monoclinic Mo2S7SeW2 [Cm], +1% uniaxial strain along [001], other dimensions held / PBE+D3(BJ) / mean distance to the nearest neighbour 2.415 Å / shortest distance from S to its first shell of neighbours 2.401 Å / longest distance from S to its first shell of neighbours 2.421 Å
orthorhombic Mg2O4Ru [Cmce] / revPBE / net magnetic moment 0.3 μB per atom
orthorhombic FePt3 [Cmmm], +1.5% biaxial strain in the (001) plane / PBE / net magnetic moment 1.0 μB per atom [lab value: unstrained FePt3 (disordered, Fm-3m): saturation moment per atom 1 μB (disordered by plastic deformation, 24.9 at.% Fe)]
tetragonal BaCuGaP2 [I-4m2], -1% uniaxial strain along [100] / PBEsol / calculated band gap 0.0 eV
B4N3As [P-6m2] / MACE-MPA-0+D3(BJ) (machine-learned potential) / volume 12 Å³ per atom
monoclinic GeO8Si3 [C2], -2.25% biaxial strain in the (001) plane, other dimensions held / rigid-ion Morse (force field) / energy relative to the unstrained cell 2.341 meV/atom / mean in-plane stress, positive in tension -1.211 GPa
trigonal MgSe2Zn [P3m1] / PBE / volume 25 Å³ per atom
trigonal CdHg3Te6Zn2 [P3m1] / Stillinger-Weber (force field) / bulk modulus 46 GPa
orthorhombic CdO6Sn5 [Pmm2], -0.5% biaxial strain in the (001) plane / PBE+D3(BJ) / energy relative to the unstrained cell 0.493 meV/atom / mean in-plane stress, positive in tension -0.772 GPa
tetragonal Pb3STe2 [I4/mmm], -2.4% uniaxial strain along [001] / PET-MAD-S 1.6 (machine-learned potential) / volume 32 Å³ per atom
trigonal PtS5SeSn2 [P3m1], +1% uniaxial strain along [0001], other dimensions held / HSE06@PBE / calculated band gap 1.2 eV
tetragonal Al2BaHfO6 [P4/mmm] / r²SCAN / mean electron effective mass 0.58 electron masses
orthorhombic AgMo [Pmma] / EAM (force field) (remark: without LO-TO splitting) / highest zone-center phonon frequency 187 cm⁻¹
tetragonal F6MnNa2Zn [P4/mmm] / PBE+U / volume 14 Å³ per atom
TiMoC2 [R-3m] / LAK / density of states within about 0.2 eV of the Fermi level 0.309 states/eV per atom / mean Fermi velocity 5.571 10⁵ m/s
trigonal CaO2STi [P3m1], on the lattice of CaTiO2Se / HSE06 / calculated band gap 2.1 eV
CuAu-ordered GaInSb2 [P-4m2], +2% biaxial strain in the (001) plane / PBEsol / strain normal to the (001) plane -2.096 %
rhombohedral As3Ga4N [R3m] / GFN1-xTB (tight binding) / volume 21 Å³ per atom
B1 aluminum nitride / r²SCAN / Poisson's ratio (Hill average) 0.161 / longitudinal speed of sound in a polycrystal 12.06 km/s / transverse speed of sound in a polycrystal 7.665 km/s / elastic Debye temperature 1244 K [lab value: AlN (P63mc): longitudinal speed of sound 10.45 km/s (ceramic, sintered, 1-2% porosity, typical value), Debye temperature 1150 K (298 K); AlN (wurtzite, P63mc): Poisson's ratio 0.239, transverse speed of sound 6333 m/s, or 6.333 km/s]
tetragonal Cs2I6InLi [P4/mmm] / PBEsol / volume 41 Å³ per atom
cubic NiPtSi [F-43m], at 5 GPa / PBEsol / lowest optical phonon at the zone centre (negative if imaginary) 204.7 cm⁻¹
orthorhombic CsGaOSe [Pmm2], at 1.5 GPa / PBEsol / longest distance from Se to its first shell of neighbours 2.405 Å / change in volume -3.327 %
monoclinic Cl6GeK2Sn [Pm], -0.75% biaxial strain in the (100) plane / PBEsol / volume 29 Å³ per atom
trigonal MgO4Zn3 [P3m1], -1% biaxial strain in the (0001) plane / rSCAN / calculated band gap 1.7 eV [lab value: MgO4Zn3 (alloy, P63mc): band gap 3.83 eV (film, optical absorption)]